Computed values

Crystal; Space group; System; Method; Remark; Result; experiment
Mg4HgZnTe6; P3m1, #156; -; SevenNet-l3i5 (machine-learned potential); -; "c44 10.81 GPa; ν (Hill average) 0.340; polycrystalline longitudinal sound velocity 3.267 km s⁻¹; isotropic aggregate VS 1.609 km s⁻¹; Debye temperature ΘD from the average sound velocity 165.7 K"; -
AuRhO2; P6_3/mmc, #194; -; DFT-PBEsol; -; computed VBM–CBM gap 0.3 eV; -
Cd2HgSSe2; P3m1, #156; -; DFT-HSE06; -; E_form -0.6 eV/atom; -
Cs2KRbSeS; I2_12_12_1, #24; -; GAM; -; average electron effective mass 0.32 m₀; -
ZnPb5Se6; C2/m, #12; -; DFT-PBEsol; -; Debye temperature ΘD from the average sound velocity 172.9 K; -
ordered PbGe0.5Sn0.5; R-3m, #166; -; TM; -; average volume per atom 35 Å^3/atom; -
MAX-phase V2CGe; -; +1.12% shear strain between [1-100] and [11-20]; DFT-PBEsol; -; room-temperature resistivity 23 uOhm cm; unstrained V2CGe (P63/mmc): resistivity 21 μΩ cm (295 K)
CuHg2AlS4; I-4, #82; -; PET-OMAD-S (machine-learned potential); -; "G_VRH 21.92 GPa; E_VRH 59.60 GPa; c11 89.03 GPa; c12 63.21 GPa; c13 61.93 GPa; c33 84.62 GPa"; -
Ti2N2O; I4/mmm, #139; -; DFT-r2SCAN; doubtful; average electron effective mass 0.31 m₀; -
Sr2SiGeN4; I-4, #82; -; TM; -; computed VBM–CBM gap 3.5 eV; -
BaSrAg2P2; P-3m1, #164; -1.2% biaxial strain in the (0001) plane; N12; -; wavenumber of the lowest-lying optical phonon at the Brillouin zone centre (negative if imaginary) 84.32 cm^-1; -
RhCo2Sn; P4/mmm, #123; -; DFT-PBEsol; -; "polycrystalline longitudinal sound velocity 5.186 km s⁻¹; isotropic aggregate VS 2.528 km s⁻¹; Debye temperature ΘD from the average sound velocity 355.6 K"; -